First-principles data

half-Heusler ZrCoSb / rev-vdW-DF2 / volume 18.6 Å³ per atom
CdCl2-type nickel iodide (R-3m) / PBEsol+U (remark: on the crystal relaxed again in that, with a U of 6.2 eV on Ni) / electronic permittivity 6.46
NiWO4 (P2/c) / AM05 / spin moment of Ni 1.41 μB [experimental value: ordered moment = 2.25 μB (single crystal, for Ni, single-crystal neutron diffraction)]
zircon-type thulium phosphate / r²SCAN0 (remark: without LO-TO splitting) / top optical phonon 1110 cm⁻¹ [experimental value: highest zone-centre phonon = 1061 cm⁻¹ (295 K, micro-Raman)]
KYbSiS4 (P21) / optB86b-vdW / net moment 0.14 μB per atom
BiCuOSe (bismuth copper oxyselenide) (P4/nmm) / r2SCAN meta-GGA / isotropic shear modulus 33.2 GPa / isotropic Young's modulus 88.4 GPa / isotropic Poisson's ratio 0.329 / elastic constant C11 155 GPa / elastic constant C12 64.7 GPa / elastic constant C13 61.2 GPa [experimental value: Young's modulus = 78.8 GPa (powder, 300 K), Poisson's ratio = 0.25]
Cs2PdSe8 (I41/acd) / rev-vdW-DF2 / volume 32.9 Å³ per atom
K2Mo3O10 (potassium trimolybdate) (C2/c) / PBE+U (remark: of the electrons alone, at long wavelengths) / refractive index 1.75 / birefringence 0.0995
GdScS3 (Pnma) / HSEsol / calculated least direct gap 2.80 eV [experimental value: band gap = 2.1 eV (optical band gap)]
AlVTe2O8 (P21/c) / r²SCAN+rVV10 / cohesive energy 5.06 eV per atom
Eu2O2(SO4) (europium oxysulfate) (C2/c) / revPBE / spin moment of Eu 6.07 μB / spin moment of O 0.27 μB
HfAu3 (Pmmn) / DFT (PBEsol) / volume 17.5 Å³ per atom